Simulation summary

cubic TiAs (space group No. 225) by DFT-LDA → stiffness matrix element C44 44.74 GPa
Hg2ZnTe3 (space group P3m1) by GGA-PBEsol (remark: doubtful: the k-mesh, or the interpolation on it, may be too coarse) → stiffness matrix element C44 14.54 GPa, Poisson's ratio (Hill) 0.349, isotropic aggregate VP 2.956 km/s, transverse wave speed cT in a polycrystalline solid 1.425 km/s, elastic-constant Debye temperature TD 149.7 K
orthorhombic InNbO4 (space group No. 36) by GGA-PBE (remark: doubtful) → hole conductivity effective mass (directional harmonic mean) 1.859 m_0
monoclinic HfNbV2O8 (space group No. 10) by DFT-LDA → cell volume per atom 10.7 Å³ per atom
hexagonal Ga3NO3 (space group No. 176), +1% biaxial strain parallel to (0001) by PET-OMAD-S (machine-learned potential) → cell volume per atom 13.3 Å³ per atom
trigonal Cu2GaAlO4 (space group No. 164) by GGA-PBE → cell volume per atom 10.8 Å³ per atom
Ag5CuSn2 (space group P21/m), -1.2% uniaxial strain along [001] by PET-OMat-S (machine-learned potential) → E_strained − E_unstrained 0.236 meV per atom, axial stress under uniaxial loading (tensile positive) -0.371 GPa
monoclinic In4ScAl3N8 (space group No. 8) by GGA-PBE → D_calc 5.293 g cm⁻³, average nearest-neighbor distance 2.001 Å, unit-cell edge length a 22.47 Å, lattice parameter b 3.382 Å, cell parameter along the c axis 5.949 Å, interaxial angle β in the conventional cell 104.6 °
RuCoPt2Si8 (space group P2/m), at 2.5 GPa by WC → cell volume per atom 14.8 Å³ per atom
bct C (space group No. 139) by GGA-PBE (remark: without LO-TO splitting) → maximum zone-center phonon frequency (no LO-TO splitting) 1308 cm^-1; vs experiment: C (diamond, Fd-3m): highest zone-centre phonon = 1332 cm⁻¹ (single crystal, T2g, Raman)
orthorhombic BaH2, uniaxial strain ε = -1.2% along [100] by CHGNet 0.3.0+D3(BJ) (machine-learned potential) → cell volume per atom 17.7 Å³ per atom; vs experiment: unstrained BaH2 (Pnma): volume = 18.54 Å³/atom (diffraction)
Li3Cd (space group Fm-3m) by PBE+D3 → DOS near EF (about ±0.2 eV) 0.433 states/eV per atom, mean Fermi speed 8.115 10⁵ m/s
monoclinic LiAg3Ir2O6 (space group No. 12), uniaxial strain ε = -3% along [010] by GGA-PBEsol → DOS near EF (about ±0.4 eV) 0.579 states/eV per atom, maximum spin magnetic moment on a single atom 0.000 μ_B
CaSrTi2O6 (space group Pmm2), +2.25% uniaxial strain along [100] by GGA-PBE → E_strained − E_unstrained 3.749 meV per atom, axial stress under uniaxial loading (tensile positive) 4.437 GPa
orthorhombic Zn3CSe (space group No. 47) by MACE-MPA-0 (machine-learned potential) → shear modulus (VRH average) 18.10 GPa, modulus of elasticity (Hill average) 48.64 GPa
hexagonal AgInPCl (space group No. 187), under 6 GPa by SCAN → cell volume per atom 22.9 Å³ per atom